r2SCAN+U predicts that Ag2ZnMnO4 (P2/m, monoclinic) has a largest atomic moment of 2.71 μB, a magnetisation of 0.00 T and a lead of parallel spins over the best other order of -3 meV per magnetic atom.
r2SCAN meta-GGA predicts that Mn2FeSi (F-43m, cubic) has a largest atomic moment of 2.96 μB, a magnetisation of 0.52 T and a size of the spin polarisation at Fermi level of 100 %.
r2SCAN meta-GGA predicts that Fe7Ni2 (P-3m1) has a largest atomic moment of 3.02 μB, a magnetisation of 2.38 T, a size of the spin polarisation at Fermi level of 52 % and a lead of parallel spins over the best other order of 119 meV per magnetic atom.
r2SCAN meta-GGA gives Mn3Ga2Al (P4/mmm, tetragonal) a largest atomic moment of 3.43 μB, a magnetisation of 0.00 T, a size of the spin polarisation at Fermi level of 0.00 % and a lead of parallel spins over the best other order of -63 meV per magnetic atom.
r2SCAN+rVV10 predicts that Ti4NiBi2 (I4/mcm, tetragonal) has a largest atomic moment of 0.47 μB, a magnetisation of 0.00 T, a size of the spin polarisation at Fermi level of 0.00 % and a lead of parallel spins over the best other order of -15 meV per magnetic atom.
r2SCAN+rVV10 gives LaMgBi2 (P4/nmm, tetragonal) a largest atomic moment of 0.13 μB, a magnetisation of 0.04 T and a size of the spin polarisation at Fermi level of 39 %.
HSE06 hybrid DFT gives AgZrF6 (I4/m, tetragonal) (remark: the magnetic order is undecided) a largest atomic moment of 0.69 μB and a magnetisation of 0.00 T.
r2SCAN+U gives V25O32 (P1, triclinic) a largest atomic moment of 2.12 μB, a magnetisation of 0.00 T and a lead of parallel spins over the best other order of -125 meV per magnetic atom.
r2SCAN+rVV10 predicts that Sc4O (I41/amd, tetragonal) has a largest atomic moment of 0.76 μB, a magnetisation of 0.00 T, a size of the spin polarisation at Fermi level of 0.00 % and a lead of parallel spins over the best other order of -151 meV per magnetic atom.
r2SCAN meta-GGA gives Hf5Cu3 (P4/mmm, tetragonal) (remark: the magnetic order is undecided) a largest atomic moment of 0.18 μB, a magnetisation of 0.03 T, a size of the spin polarisation at Fermi level of 4 % and a lead of parallel spins over the best other order of 1 meV per magnetic atom.
r2SCAN meta-GGA gives Ba6In2O (P21/c, monoclinic) (remark: the magnetic order is undecided) a largest atomic moment of 0.02 μB, a magnetisation of 0.03 T and a size of the spin polarisation at Fermi level of 7 %.
r2SCAN meta-GGA predicts that Sr3Cu2Si3 (Amm2, orthorhombic) (remark: the magnetic order is undecided) has a largest atomic moment of 0.02 μB, a magnetisation of 0.03 T and a size of the spin polarisation at Fermi level of 32 %.
r2SCAN+U+rVV10 predicts that CaCu3Fe2Sb2O12 (Pn-3, cubic) has a largest atomic moment of 4.00 μB, a magnetisation of 0.39 T and a lead of parallel spins over the best other order of -51 meV per magnetic atom.
r2SCAN meta-GGA gives Nb4Fe2N (Fd-3m) a largest atomic moment of 2.53 μB, a magnetisation of 0.56 T, a size of the spin polarisation at Fermi level of 49 % and a lead of parallel spins over the best other order of 93 meV per magnetic atom.
r2SCAN meta-GGA gives Mn2FeZnN (P4/mmm, tetragonal) a largest atomic moment of 3.04 μB, a magnetisation of 0.00 T, a size of the spin polarisation at Fermi level of 0.00 % and a lead of parallel spins over the best other order of -15 meV per magnetic atom.
r2SCAN+U predicts that Mg30FeSnO32 (P4/mmm, tetragonal) has a largest atomic moment of 3.30 μB, a magnetisation of 0.00 T and a lead of parallel spins over the best other order of -4 meV per magnetic atom.
r2SCAN+U predicts that CaFe3O5 (Cmcm, orthorhombic) has a largest atomic moment of 3.87 μB, a magnetisation of 0.00 T and a lead of parallel spins over the best other order of -102 meV per magnetic atom. Experiment gives CaFe3O5 (Cmcm) an ordered moment of 4.124 μB (for Fe, 5 K, neutron powder diffraction).
r2SCAN+U gives GaCrF6 (R-3, rhombohedral) a largest atomic moment of 2.42 μB, a magnetisation of 0.38 T and a lead of parallel spins over the best other order of 1 meV per magnetic atom.
r2SCAN+U gives Na4Fe(P3O9)2·4H2O (P-1) (remark: the magnetic order is undecided) a largest atomic moment of 3.49 μB, a magnetisation of 0.10 T and a lead of parallel spins over the best other order of 0.0 meV per magnetic atom.
r2SCAN meta-GGA predicts that HfNbO4 (I41md, tetragonal) has a largest atomic moment of 0.46 μB and a magnetisation of 0.00 T.
r2SCAN+U predicts that CaMn2O4 (Pbcn, orthorhombic) has a largest atomic moment of 3.26 μB, a magnetisation of 0.00 T and a lead of parallel spins over the best other order of -67 meV per magnetic atom. As measured, CaMn2O4 (orthorhombic, Pbcm) has an ordered moment of 3.6 μB (for Mn, 4.2 K).
r2SCAN meta-GGA predicts that Ta3Co5B2 (P4/mbm) has a largest atomic moment of 1.23 μB, a magnetisation of 0.00 T, a size of the spin polarisation at Fermi level of 0.00 % and a lead of parallel spins over the best other order of -6 meV per magnetic atom.
r2SCAN+U gives Ca4MnO5 (C2/m, monoclinic) a largest atomic moment of 4.35 μB, a magnetisation of 0.00 T and a lead of parallel spins over the best other order of -2 meV per magnetic atom.
r2SCAN+U gives Fe3P6O20 (C2221, orthorhombic) (remark: the magnetic order is undecided) a largest atomic moment of 4.10 μB, a magnetisation of 0.17 T and a lead of parallel spins over the best other order of -5 meV per magnetic atom.